Formula  Space group  System  Functional  Remark  Result  experimental value
orthorhombic ScSn₄  Cmcm  -  PBEsol  -  heat of formation -0.3 eV atom⁻¹  -
rhombohedral CsTl₇  R-3m  -  r2SCAN, from the Fermi surface  -  mean free-carrier plasma frequency ω_pl 3.35 eV  -
chalcopyrite silver indium diselenide  -  -  r2SCAN+rVV10  -  D_calc 5.72 g cm⁻³; cohesive energy E_c 3.30 eV atom⁻¹  density = 5.81 g/cm³ (chalcopyrite, X-ray), cohesive energy = 3.122 eV per atom (mass spectrometry)
tetragonal HfPdRh₂  P4/mmm  -  PBEsol  -  heat of formation -0.8 eV atom⁻¹  -
TiVB2P  R3m  -  r2SCAN  -  atomic volume 11 Å³/atom  -
Y2MgHfSb2  P-4m2  -  r2SCAN  -  D_calc 6.92 g cm⁻³; E_compound − E_competing phases 155 meV/atom; cohesive energy E_c 4.35 eV atom⁻¹; Fermi-level density of states 0.53 per eV per atom  -
Ti2CdC  P63/mmc  wavelength: 800, thickness: 10  PBEsol, for the best-conducting or the mean polarisation  above a zero of ε1 at 1.39 eV that is too damped to count  energy ħω_pl of the lowest plasma resonance (highest-conductivity or mean polarisation) 12.18 eV  -
trigonal Al₄CN₄Nb  P3m1  -  r2SCAN  -  net magnetization 0.0 μB/atom  -
trigonal AsRb  P3₁21  -  r2SCAN  -  D_calc 3.61 g cm⁻³; cohesive energy E_c 2.31 eV atom⁻¹  -
rhombohedral IIrLa₂  R-3m  -  phonons alone in r2SCAN, at 300 K  -  electron λ_mfp (300 K, r2SCAN) 7.0 nm  -
NaEuCl4  P-1  -  LDA  -  TDDFT absorption depth at 30.4 nm 51.3 nm; TDDFT absorption depth at 58.4 nm 14.0 nm; reflectance at a wavelength of 30.4 nm from time-dependent density functional theory 0.41 %; reflectance at a wavelength of 58.4 nm from time-dependent density functional theory 5.0 %; 1/e absorption depth at 30.4 nm normalised to that at 58.4 nm 3.7  -
tetragonal IrLiSi₄  I4/mcm  -  r2SCAN  -  net magnetization 0.0 μB/atom  -
tetragonal IS₂Tl₅  I4/mcm  -  r2SCAN+rVV10  -  D_calc 8.25 g cm⁻³; cohesive energy E_c 2.90 eV atom⁻¹  -
rhombohedral AuPd  R-3m  -  phonons alone in r2SCAN, at 300 K  -  electron λ_mfp (300 K, r2SCAN) 35.2 nm  -
tetragonal LiCa₂C₃H  P4/mbm  -  r2SCAN  -  D_calc 2.38 g cm⁻³; E_compound − E_competing phases -44 meV/atom; cohesive energy E_c 4.80 eV atom⁻¹  -
tetragonal MgNa₂P  P4/nmm  -  r2SCAN  -  heat of formation -0.5 eV atom⁻¹  -
hexagonal Al₄BSc  P6/mmm  -  r2SCAN  -  heat of formation -0.1 eV atom⁻¹  -
tetragonal B₁₀C₂KNa  I4/m  -  r2SCAN  without LO-TO splitting  top zone-centre optical mode 1296 1/cm  -
monoclinic AsF₄Tl  P2₁/m  -  r2SCAN  -  atomic volume 18 Å³/atom  -
Na2Nb4O11  C2  -  r2SCAN  -  atomic volume 13 Å³/atom  Na2Nb4O11 (C2/c): volume = 12.01 Å³/atom (diffraction)
Na3(N3)2F  P-3m1  -  PBEsol, on the structure from HSE06, of the electrons alone, at long wavelengths  -  index of refraction (GGA-PBEsol) 1.485; PBEsol birefringence 0.295  -
triclinic Cl₃HOTl₄  P1  -  r2SCAN  -  D_calc 6.34 g cm⁻³; E_compound − E_competing phases 10 meV/atom; cohesive energy E_c 2.99 eV atom⁻¹  -
tetragonal NiPt₂Sn₃Zn₃  I-4m2  -  r2SCAN  -  net magnetization 0.0 μB/atom  -
SrCa2Bi2  P-3m1  temperature: 300  Boltzmann equation in r2SCAN+rVV10  -  average lattice thermal conductivity at room temperature (r2SCAN+rVV10) 2.58 W/m-K  -
rhombohedral silver hexafluoroarsenate(V)  R-3  no spin  r2SCAN  -  D_calc 4.40 g cm⁻³; cohesive energy E_c 3.46 eV atom⁻¹  -
monoclinic I₁₂P₄PbZn₁₁  Pm  -  r2SCAN+rVV10  -  net magnetization 0.0 μB/atom  -
AcCrS3  Imma  -  r2SCAN+rVV10, averaged at 300 K  -  average hole effective mass 0.45 m_e  -
tetragonal AsS₂Y₃  I4/mmm  -  r2SCAN  -  calculated bandgap energy 0.0 eV  -
rhombohedral Cl₆CuNb  R-3  -  r2SCAN  -  electronic dielectric constant 8.56; minimum optical vibrational frequency 37 1/cm; maximum zone-center phonon frequency with LO-TO splitting 360 1/cm; vibrational frequency of copper moving in phase with its own copies 76 1/cm  -
hexagonal Pd₃SrTl₂  P6mm  -  r2SCAN  -  heat of formation -0.5 eV atom⁻¹  -
cubic Cu₄GaZn₃  Im-3m  -  r2SCAN  -  atomic volume 13 Å³/atom  -
orthorhombic B₂C₂Y  Pbcn  -  r2SCAN  -  atomic volume 11 Å³/atom  -